First-principles data

Q: What does PBEsol+SOC give for Ca2RuZnO6 (I4/m)?
A: The magnetic moment is 0.20 μB per atom.

Q: What does HISS+SOC give for CsMgAgS2 (Cmme) (biaxially strained by +3% in the (010) plane, cell otherwise fixed) (remark: without LO-TO splitting)?
A: The highest zone-center phonon is 374 cm⁻¹.

Task: estimate the GGA-PBEsol result for SrCoF6 (R-3m) (+2.25% axial strain in the [1-100] direction) (remark: doubtful).
Answer: energy relative to the unstrained cell 0.825 meV/atom and uniaxial stress, positive in tension 0.816 GPa

Task: estimate the HSE result for Zr3Ga5 (Pmmm) (at the lattice parameters of Ti3Ga5).
Answer: lowest optical phonon at the zone centre (negative if imaginary) 117.4 cm⁻¹

Q: What does GGA-PBEsol give for BiSF (P63mc)?
A: The lowest optical phonon at the zone centre (negative if imaginary) is 30.13 cm⁻¹, the mean lattice thermal conductivity at 300 K is 3.224 W/(m K), the lattice thermal conductivity across the c axis at 300 K is 4.026 W/(m K), the lattice thermal conductivity along the c axis at 300 K is 1.620 W/(m K) and the mean lattice thermal conductivity at 300 K with a single isotope of each element is 3.225 W/(m K).

Q: What does GGA-PBEsol give for lithium gallium selenide (LiGaSe2) (I-42d)?
A: The bulk modulus is 39 GPa.

Task: estimate the r²SCAN result for Zr3Ir6Fe2Co (C2/m) (remark: doubtful: the cell isn't fully relaxed).
Answer: volume 15.4 Å³ per atom

Q: What does r2SCAN+SOC give for LuAgSSe (R-3m)?
A: The formation energy is -1.38 eV per atom.

Task: estimate the SevenNet-l3i5 (machine-learned potential) result for Zr6CB5 (P4/mmm).
Answer: lowest optical phonon at the zone centre (negative if imaginary) 61.28 cm⁻¹

Task: estimate the r2SCAN+D3(BJ) result for Bi4SOSe2Cl4 (Cm) (+3% axial strain in the [001] direction).
Answer: lowest optical phonon at the zone centre (negative if imaginary) -32.47 cm⁻¹

Q: What does r2SCAN+rVV10 give for InGeSbSe4 (R3m) (+6.75% shear deformation between [11-20] and [0001])?
A: The mean distance to the nearest neighbour is 2.680 Å, the shortest distance from In to its first shell of neighbours is 2.662 Å and the longest distance from In to its first shell of neighbours is 2.974 Å.

Task: estimate the HSE03 result for FePt2Ni (P4/mmm) (+1% equibiaxial strain in (001)).
Answer: magnetic moment 1.42 μB per atom

Experimentally, In0.2Ga0.8N (alloy, P63mc) has a thermal conductivity of 4.7 W/(m K) (film, doped, 125 nm, along c, 295 K, time-domain thermoreflectance).
Q: What does r²SCAN give for ordered In0.2Ga0.8N (Imm2)?
A: The lowest optical phonon at the zone centre (negative if imaginary) is 101.5 cm⁻¹, the mean lattice thermal conductivity at 300 K is 80.82 W/(m K) and the mean lattice thermal conductivity at 300 K with a single isotope of each element is 92.12 W/(m K).

Q: What does r2SCAN-L give for LaCuAl6 (P4/mmm)?
A: The density of states within about 0.2 eV of the Fermi level is 0.277 states/eV per atom.

Q: What does r²SCAN give for beryllium telluride (BeTe) (F-43m) (-2.25% axial strain in the [110] direction)?
A: The lowest optical phonon at the zone centre (negative if imaginary) is 457.4 cm⁻¹, the mean lattice thermal conductivity at 300 K is 82.06 W/(m K) and the mean lattice thermal conductivity at 300 K with a single isotope of each element is 167.1 W/(m K).

Q: What does HLE17 give for Rb3InP2 (Ibam) (remark: doubtful)?
A: The hole mass (harmonic mean over directions) is 2.068 m_e.

Experimentally, BeS (F-43m) has a bulk modulus of 105 GPa.
Q: What does AFQMC give for zinc blende beryllium sulfide (F-43m)?
A: The bulk modulus is 97 GPa.

Task: estimate the GGA-PBEsol result for La4AsTe3 (Cmmm).
Answer: density of states within about 0.2 eV of the Fermi level 0.502 states/eV per atom, shear modulus (Hill average) 31.07 GPa, Young's modulus (Hill average) 80.15 GPa, Poisson's ratio (Hill average) 0.290, longitudinal speed of sound in a polycrystal 3.972 km/s and transverse speed of sound in a polycrystal 2.161 km/s

Task: estimate the GGA-PBEsol result for Mg2NbAu3 (P4/mmm).
Answer: density of states within about 0.4 eV of the Fermi level 0.440 states/eV per atom and highest zone-centre vibration of the computed cell 298.7 cm⁻¹

Q: What does GGA-PBEsol give for RbAuS (Cmcm) (remark: without LO-TO splitting)?
A: The highest zone-center phonon is 331 cm⁻¹.

Q: What does HISS give for Co2Al2Si (P-3m1)?
A: The volume is 12.3 Å³ per atom.

Q: What does PET-MAD-S 1.6+D3(BJ) (machine-learned potential) give for CdZn2Se3 (Imm2)?
A: The volume is 24.2 Å³ per atom.

Q: What does r²SCAN give for RbLiMgSe2 (I-4m2)?
A: The mean electronic relative permittivity is 3.854, the long-wavelength refractive index (mean over directions) is 1.963 and the birefringence (extraordinary less ordinary index) is -0.081.

Task: estimate the GGA-PBEsol result for MgCd3S2Se2 (R3m).
Answer: lowest optical phonon at the zone centre (negative if imaginary) 28.59 cm⁻¹